Simulation summary

compound  space group  system  functional  remark  result  observed
Hf2ZrTaSe8  C2/m  two-dimensional crystal, 1-layer slab  PBE+D3(BJ)  -  mean nearest-neighbor separation 2.640 Å; distance between the outermost atomic planes 3.258 Å; cell length a 3.656 Å; lattice constant b 12.68 Å  -
antifluorite Mg2Ge(311)  Fm-3m  film thickness 5.8 Å  PBEsol  -  surface energy per unit area 1.17 J/m²  -
Nb3Cr3Ga2  R32  -  PBE  doubtful: it includes the strain energy of another functional's geometry  mixing energy relative to Cr3Ga and Nb3Ga in the Pm-3n structure 69.83 meV atom⁻¹  -
GeSiC2  I-42d  -  PBE  -  cell length a 4.492 Å; unit cell dimension c 8.977 Å; ρ_calc 4.575 g/cm3; mean nearest-neighbor separation 1.922 Å; minimum interatomic distance excluding H atoms 1.898 Å  -
GeSb2Se4(11-20)  R-3m  film thickness 5.7 Å  PBEsol  -  mean nearest-neighbor separation 2.504 Å; film thickness (nucleus to nucleus) 4.454 Å; shortest interatomic contact 2.318 Å  -
V2Cl  C222  (001) surface, 11.5 Å film  PBE  -  density of states within about 0.2 eV of the Fermi energy 1.704 states/eV per atom  -
CdCl2  R-3m  -  MACE-MPA-0+D3(BJ) (machine-learned potential)  -  average volume per atom 24.8 Å³/atom  volume = 24.94 Å³/atom (diffraction)
K4ZnAs2  R-3m  (11-20) surface, 11.4 Å film  PBEsol+D3(BJ)  -  EA 1.66 eV  -
NbMoS3Se  Cm  two-dimensional crystal, 1-layer slab  PBE+D3(BJ)  -  mean nearest-neighbor separation 2.440 Å; distance between the outermost atomic planes 3.279 Å; cell length a 3.276 Å; lattice constant b 5.674 Å  -
ordered Ga0.4Al0.6P(010)  Cm  film thickness 3.9 Å  HSE06@PBE  -  calculated band gap E_g 2.93 eV  -
zinc-blende GaAs  -  neutral antisite Ga on the As sublattice (Ga_As), gallium-rich, 32 atoms/cell  LDA  doubtful: it includes the strain energy of another functional's geometry  formation enthalpy 1.36 eV  -
t-ZrO2  -  Ti on the Zr site (Ti_Zr), 1/8 substitution  PBEsol  -  ΔE_sub 1.37 eV  -
InBiGaAlSb4  I-4  -  PBEsol  -  cell length a 6.384 Å; unit cell dimension c 13.19 Å; ρ_calc 5.606 g/cm3; mean nearest-neighbor separation 2.740 Å; shortest interatomic contact 2.679 Å  -
scheelite-type ZrSiO4(001)  -  film thickness 5.2 Å  PBEsol  -  IP 7.40 eV  -
GaAl5Sb6  Pm  -  PBE  doubtful: it includes the strain energy of another functional's geometry  formation energy from the elements -0.18 eV per atom  -
Au3CuSn4(10-10)  P-3m1  film thickness 11.1 Å  PBEsol  -  WF 4.41 eV  -
TiNbN2  P-6m2  (11-20) surface, 8.9 Å film  PW91  -  density of states within about 0.2 eV of the Fermi energy 0.663 states/eV per atom  -
PbSiC2  P3m1  neutral Pb-on-Si antisite (site 1 of 2), 32-atom cell  PBE0@PBE  -  calculated widest band gap in the vicinity of the Fermi level 1.826 eV; calculated gap between the highest occupied and lowest unoccupied levels 1.826 eV  -
CoAuSi2  Pmn21  (100) surface, 5.3 Å film  vdW-DF-cx  doubtful: it includes the strain energy of another functional's geometry  surface energy per unit area 1.78 J/m²  -
rock-salt CdTe  Fm-3m  -  PBEsol  -  average volume per atom 27.0 Å³/atom  CdTe (F-43m): volume = 34.01 Å³/atom (diffraction)
MoRu(11-20)  P-6m2  film thickness 8.3 Å  LDA  -  density of states within about 0.2 eV of the Fermi energy 1.028 states/eV per atom  -
LuN(001)  Fm-3m  film thickness 7.1 Å  WC  doubtful: it includes the strain energy of another functional's geometry  surface energy per unit area 1.34 J/m²  -
Fe3Co2Ir2In  Pmmm  -  PBE  -  density of states within about 0.4 eV of the Fermi energy 0.764 states/eV per atom; degree of spin polarisation around E_F -48.67 %; largest local spin magnetic moment μ_spin 2.908 μB  -
IrPtSi2  Pmc21  -  LDA  -  density of states within about 0.2 eV of the Fermi energy 0.155 states/eV per atom  -